First-principles data

indium niobate (P2/c, no. 13) by HSE06+D3 → lattice constant a 4.820 Å, lattice parameter b 5.742 Å, cell parameter along the c axis 5.108 Å, unit-cell angle β 91.08 deg; vs experiment: a = 4.843, b = 5.771, c = 5.149 Å (powder X-ray diffraction at ambient conditions, on the paper's own axes)
TmAu₂ (I4/mmm, no. 139) by r²SCAN+D4 → lattice constant a 3.656 Å, cell parameter along the c axis 8.888 Å; vs experiment: a = 3.644, c = 8.896 Å (diffraction)
Nd₄InSbS₉ (P4₃2₁2, no. 96) by r2SCAN → lattice constant a 10.206 Å, cell parameter along the c axis 28.034 Å; vs experiment: a = 10.072, c = 27.829 Å (293 K, diffraction)
galenobismutite (PbBi₂S₄) by optB88-vdW → lattice constant a 11.842 Å, lattice parameter b 4.114 Å, cell parameter along the c axis 14.677 Å; vs experiment: a = 11.742, b = 4.081, c = 14.522 Å (diffraction, on the paper's own axes)
monoclinic CuO (C2/c) by SCAN → lattice constant a 4.076 Å, lattice parameter b 4.091 Å, cell parameter along the c axis 5.132 Å, unit-cell angle β 90.66 deg; vs experiment: a = 4.695, b = 3.418, c = 5.133 Å (monoclinic (tenorite), 300 K, powder X-ray diffraction, on the paper's own axes)
Tl₆SI₄ (P4/mnc, no. 128) by HSE06 → lattice constant a 9.479 Å, cell parameter along the c axis 9.950 Å; vs experiment: a = 9.176, c = 9.588 Å (293 K, diffraction)
Ni2HfGa (Fm-3m) by PBEsol → lattice constant a 6.002 Å; vs experiment: a = 6.045 Å (diffraction)
Ni (Fm-3m) by r²SCAN0 → lattice constant a 3.632 Å; vs experiment: a = 3.52 Å (fcc, 298 K)